Calculated properties

Calculations on ordered Rb₂.₅Na₀.₅I₂ in I4/m, No. 87 with r²SCAN+rVV10 yield a ρ of 3.05 g/cm^3 and a cohesion energy of 2.40 eV/atom.
With r²SCAN+U, we obtain for CoO₂H in Pnnm, No. 58 (without spin polarization) a cell volume per atom of 6.8 Å³/atom. Measurements on CoO2H (P63/mmc) find a volume of 7.77 Å³/atom (diffraction).
Calculations on KBF4 in I41/a with PBE yield a magnetic moment per atom of 0.00 Bohr magnetons per atom.
With HSE06, we obtain for Sr₂LaTa₃O₁₁ in Immm, No. 71 a cell volume per atom of 14.3 Å³/atom. Experiment gives it a volume of 13.71 Å³/atom (diffraction).